DFT results

crystal & space group & system & method & remark & result & observed \\
\hline
LiI & Fm-3m & - & DFT-PBE & - & calculated minimum direct band gap 4.308 eV & optical gap = 5.94 eV (lowest exciton peak) \\
SnO & - & sheet & r2SCAN+D3(BJ) & - & calculated minimum direct band gap 3.566 eV & - \\
Pb$_2$AlNbO$_6$ & P4/mmm & +1% biaxial strain in the (001) plane & PET-OMAD-S+D3(BJ) (machine-learned potential) & - & average volume per atom 12 Å³/atom & - \\
VWCAs & R3m & - & r2SCAN+rVV10 & doubtful: it includes the strain energy of another functional's geometry & ΔE$_f$ -0.2 eV/atom & - \\
ordered Sc$_{0.5}$Al$_{0.5}$BN$_2$ & Pm & - & PBE0 & - & calculated E$_{gap}$ 4.0 eV & - \\
ordered InSb$_{0.25}$P$_{0.75}$ & P$\bar{4}$3m & on the lattice of In4SbAs3 & r2SCAN+D3(BJ)-ATM & - & Hill-averaged shear modulus G$_H$ 28.42 GPa; isotropic Young's modulus in the Voigt–Reuss–Hill (VRH) scheme 69.77 GPa; elastic tensor component C$_{11}$ 69.33 GPa; elastic tensor component C$_{12}$ 29.40 GPa; elastic tensor component C$_{44}$ 36.00 GPa; Poisson's ratio (Hill) 0.228 & - \\
tetragonal BaTiO$_3$ & P4mm & -1% biaxial strain in the (110) plane & BLYP & doubtful: it relaxed to a cell whose proportions differ from the given one's by over 8% & average volume per atom 14 Å³/atom & unstrained BaTiO3 (P4mm): volume = 12.86 Å³/atom (diffraction) \\
Ba$_2$VNbO$_6$ & P4/mmm & -1.5% uniaxial strain along [001] & DFT-PBEsol & doubtful & highest spin moment of any atom 1.313 Bohr magnetons & - \\
GeF$_2$ & P2$_1$2$_1$2$_1$ & +4.5% uniaxial strain along [001] & rev-vdW-DF2 & - & harmonic mean of the directional hole effective masses 2.381 m0; strain energy 1.722 meV per atom; uniaxial stress (tension positive) 1.097 GPa & - \\
MgBNi$_3$ & Pm$\bar{3}$m & - & DFT-PBEsol & - & DOS within ~0.2 eV of E$_F$ 0.761 states/eV per atom & - \\
MnGeP$_3$ & Pnma & - & DFT-PBE & - & lattice constant a 5.851 Å; lattice parameter b 9.559 Å; lattice constant c 5.877 Å & - \\
HfSnSi$_2$O$_8$ & I$\bar{4}$m2 & - & DFT-PBE & - & ΔE$_f$ -2.6 eV/atom & - \\
CdF$_2$ & - & atomically thin sheet, +3% biaxial strain in its plane & WC & - & harmonic mean of the directional hole effective masses 2.882 m0 & - \\
ordered VSe$_{1.5}$Te$_{0.5}$ & P3m1 & - & PBE+D3(BJ) & - & density 6.438 g/cm^3; ⟨d$_{NN}$⟩ 2.508 Å; lattice constant a 3.373 Å; lattice constant c 12.21 Å; mean distance between the vanadium site and the 6 closest atoms 2.527 Å & - \\
AgTl$_2$CoF$_6$ & C2/m & - & DFT-r2SCAN & - & magnetic moment per atom 0.3 μ_B/atom & - \\
WNbS$_4$ & P$\bar{6}$m2 & on the lattice of WVS4 & r2SCAN+rVV10 & - & calculated E$_{gap}$ 0.0 eV & - \\